Calculated properties

1. KPd2O3 in R-3m, -0.5% biaxial strain in the (0001) plane: DFT-PBE V/N 17.2 Å³/atom [observed: unstrained KPd2O3 (R-3m): volume = 16.66 Å³/atom (293 K, diffraction)]
2. In3AlGa2Se6, 2D sheet, +4.8% biaxial strain in its plane: rVV10 (remark: doubtful) valence band maximum below the vacuum level 5.92 eV
3. SrCa6Si in P4/mmm: SevenNet-0 (machine-learned potential) Voigt–Reuss–Hill shear modulus 6.65 GPa, VRH Young's modulus 17.61 GPa, elastic modulus C11 20.60 GPa, elastic modulus C12 13.80 GPa, elastic modulus C13 13.37 GPa, elastic modulus C33 30.16 GPa
4. face-centered cubic platinum, +1.6% biaxial strain in the (001) plane, other dimensions held: GFN1-xTB (tight binding) E(ε) − E(0) 11.12 meV/atom, mean biaxial stress (tension positive) 5.718 GPa
5. HgZnSe2 in R-3m, on the lattice of PbZnSe2: DFT-PBE DOS near EF (about ±0.2 eV) 0.438 states/eV per atom
6. YScAl2O6 in P-3m1, +2.4% biaxial strain in the (10-10) plane: DFT (r2SCAN) V/N 11.3 Å³/atom
7. Al3As2Sb in C222: LAK V/N 25.8 Å³/atom
8. Li3Fe3PdO8 in R-3m, -0.8% biaxial strain in the (0001) plane: DFT (r2SCAN) V/N 9.7 Å³/atom
9. TiSiO4 (titanium orthosilicate) in Cmmm, -0.5% biaxial strain in the (001) plane: DFT-PBE (remark: without LO-TO splitting) highest-frequency Γ mode without LO–TO splitting 837 1/cm
10. GaB2N2P in Cm, at 5 GPa: rev-vdW-DF2 d_max from Ga to its first coordination shell 1.835 angstrom, relative volume change -9.257 %
11. Ti4S5TeSe2 in Cm: PET-OMat-S (machine-learned potential) (remark: without LO-TO splitting) highest-frequency Γ mode without LO–TO splitting 346 1/cm
12. Na2MnZnF6 in P4/mmm: PBE+U theoretical band gap on the k-point mesh, which may exceed the true gap (0 if below 0.1 eV) 2.30 eV
13. WReS2Te2 in P-6m2, at 6 GPa: PBE+D3(BJ) DOS near EF (about ±0.2 eV) 0.353 states/eV per atom
14. Ga2S3 (gallium sesquisulfide) in R-3c: PET-OMat-S (machine-learned potential) elastic modulus C44 11.54 GPa
15. Mg4As2S in P-6m2: DFT (r2SCAN) E_form -0.83 eV per atom
16. Fe2AlB2 in Cmmm, -0.5% biaxial strain in the (100) plane: DFT-PBE theoretical bandgap 0.00 eV [observed: unstrained Fe2AlB2 (Cmmm): band gap = 0 eV (metallic, no gap)]